Simulation summary

formula	symmetry	case	theory	result	experiment
SiTe₂	-	free-standing 2D crystal, 2L, θ = 180°, Te atop Si	PBE+D3(BJ)	a 3.749 Å; mean nearest-neighbour distance 2.708 Å; z_max − z_min of the atomic positions 9.795 Å; vertical separation of the two layer centers 6.540 Å	-
InS	-	free-standing 2D crystal, 2L, θ = 180°, S atop In	PBE+D3(BJ)	a 3.872 Å; mean nearest-neighbour distance 2.532 Å; z_max − z_min of the atomic positions 13.28 Å; vertical separation of the two layer centers 8.102 Å	-
HgZnSeTe	No. 156	-	PBEsol	a 4.309 Å; c-axis length 7.060 Å; crystallographic density Dx 6.911 g cm⁻³; mean nearest-neighbour distance 2.546 Å; average distance from Se to its 4 nearest neighbors 2.611 Å	-
InPN₂	-	free-standing 2D crystal, bilayer, 180° twist, N on top of N	PBE+D3(BJ)	a 2.991 Å; mean nearest-neighbour distance 1.812 Å; z_max − z_min of the atomic positions 10.86 Å; vertical separation of the two layer centers 7.127 Å	-
SnSTe	-	free-standing 2D crystal, 2L, θ = 180°, Te atop S	r²SCAN+D3(BJ)	a 3.868 Å; mean nearest-neighbour distance 2.726 Å; z_max − z_min of the atomic positions 10.36 Å; vertical separation of the two layer centers 7.113 Å	-
VS₂	-	free-standing 2D crystal, parallel bilayer, S-on-V stacking	PBE+D3(BJ)	a 3.137 Å; mean nearest-neighbour distance 2.343 Å; z_max − z_min of the atomic positions 8.774 Å; vertical separation of the two layer centers 5.788 Å	-
AuInSe₂	-	free-standing 2D crystal, 2L, θ = 180°, Au atop Se	PBE+D3(BJ)	a 4.326 Å; mean nearest-neighbour distance 2.581 Å; z_max − z_min of the atomic positions 10.55 Å; vertical separation of the two layer centers 6.845 Å	-
PdBr₂	No. 15	-	rev-vdW-DF2	a 12.76 Å; cell parameter along the b axis 3.981 Å; c-axis length 6.578 Å; crystallographic density Dx 5.400 g cm⁻³; mean nearest-neighbour distance 2.462 Å; β angle of the conventional unit cell 101.4 °	b = 3.96 Å (X-ray diffraction, on the paper's own axes); PdBr2 (monoclinic P2_1/c, P21/c): density = 5.38 g/cm³
Ge₄SSeTe₂	No. 6	-	r²SCAN+rVV10	a 4.645 Å; cell parameter along the b axis 3.928 Å; c-axis length 11.15 Å; crystallographic density Dx 5.360 g cm⁻³; mean nearest-neighbour distance 2.594 Å; β angle of the conventional unit cell 90.46 °	-
InGaS₂	-	free-standing 2D crystal, 2L, θ = 180°, S atop In	PBE+D3(BJ)	a 3.726 Å; mean nearest-neighbour distance 2.446 Å; z_max − z_min of the atomic positions 12.90 Å; vertical separation of the two layer centers 7.953 Å	-
WMoN₂	No. 194	-	PBEsol	a 2.840 Å; c-axis length 11.39 Å; crystallographic density Dx 12.86 g cm⁻³; mean nearest-neighbour distance 2.151 Å; average distance from Mo to its 6 nearest neighbors 2.212 Å	-
NbS₂	-	free-standing 2D crystal, bilayer, 180° twist, S on top of S	PBE+D3(BJ)	a 3.306 Å; mean nearest-neighbour distance 2.467 Å; z_max − z_min of the atomic positions 9.530 Å; vertical separation of the two layer centers 6.391 Å	-
YInCl₂	-	free-standing 2D crystal	PBE+D3(BJ)	a 3.605 Å; mean nearest-neighbour distance 2.745 Å; z_max − z_min of the atomic positions 6.061 Å	-
Bi₂Te₂S	-	free-standing 2D crystal, parallel bilayer, Te-on-Te stacking	r²SCAN+D3(BJ)	a 4.240 Å; mean nearest-neighbour distance 3.015 Å; z_max − z_min of the atomic positions 18.10 Å; vertical separation of the two layer centers 11.05 Å	-
fcc Pd	-	-	PBE	a 3.939 Å; crystallographic density Dx 11.56 g cm⁻³; mean nearest-neighbour distance 2.786 Å; average distance from Pd to its 12 nearest neighbors 2.786 Å	a = 3.89 Å (fcc), density = 11.9 g/cm³ (native mineral)
Mg₂STe	No. 160	-	PBEsol	a 4.256 Å; c-axis length 21.07 Å; crystallographic density Dx 3.139 g cm⁻³; mean nearest-neighbour distance 2.535 Å; average distance from Te to its 4 nearest neighbors 2.731 Å	-